DFT results

La2STe2 (P-3m1, no. 164) / HSE06@PBE / computed band gap 1.91 eV
fergusonite LaNbO4 (C2/c, no. 15) / vdW-DF (remark: doubtful: it includes the strain energy of another functional's geometry) / formation energy -3.39 eV/atom
β-cristobalite-type GeO2 (I-42d, no. 122) / HSE06@PBE / computed band gap 5.64 eV [experiment: GeO2 (rutile, P42/mnm): band gap 4.68 eV (10 K, optical absorption)]
rock-salt CaS (Fm-3m), +1.6% biaxial strain in the (111) plane, other dimensions held / GW (G0W0@PBE) / computed band gap 4.13 eV [experiment: unstrained CaS (Fm-3m): band gap 4.41 eV]
hafnium niobium germanide HfNbGe2 (P4/mmm, no. 123) / r2SCAN / volume 18.9 Å³/atom
LuScP2O8 (I-4m2) / PBEsol / formation energy -3.06 eV/atom
galena (PbS) (Fm-3m) / LDA / volume 24.5 Å³/atom [experiment: volume 25.98 Å³/atom (200 K, diffraction)]
ScInN2 (P-4m2), -0.5% biaxial strain in the (001) plane / optB88-vdW / electron effective mass 0.27 m_e
ordered Ba0.5Sr0.5Te (P4/mmm, no. 123) / PBEsol / density 5.084 g/cm³ / mean distance to the nearest neighbour 3.397 Å / mean distance from Ba to its 6 nearest neighbours 3.397 Å / mean distance from Sr to its 6 nearest neighbours 3.397 Å
Ag (Fm-3m, no. 225), at 6 GPa / PET-OMAD-S (machine-learned potential) / volume 15.9 Å³/atom [experiment: Ag (Fm-3m) at ambient pressure: volume 17.05 Å³/atom (293 K, diffraction)]
Nowotny–Juza AsLiZn / PBEsol / shear modulus (Hill average) 44.01 GPa / Young's modulus (Hill average) 106.2 GPa / elastic constant C11 110.1 GPa / elastic constant C12 35.63 GPa / elastic constant C44 49.18 GPa
antifluorite Na2S (Fm-3m), +2% biaxial strain in the (001) plane, other dimensions held / rVV10 / energy relative to the unstrained cell 3.149 meV/atom / mean in-plane stress, positive in tension 1.367 GPa
yttrium scandium aluminum nitride YScAlN3 (P3m1, no. 156), -3% biaxial strain in the (0001) plane, other dimensions held / PBEsol / energy relative to the unstrained cell 34.56 meV/atom / mean in-plane stress, positive in tension -17.17 GPa
intermetallic NbIr2Al (P4/mmm, no. 123) / WC / density of states within about 0.2 eV of the Fermi level 0.461 states/eV per atom / mean Fermi velocity 6.679 10⁵ m/s
zirconium nickel silicide ZrNi2Si2 (I4/mmm, no. 139) / LDA / volume 13.1 Å³/atom [experiment: volume 13.61 Å³/atom (diffraction)]
sphalerite (SZn) / LDA / volume 18.5 Å³/atom [experiment: volume 19.78 Å³/atom (diffraction)]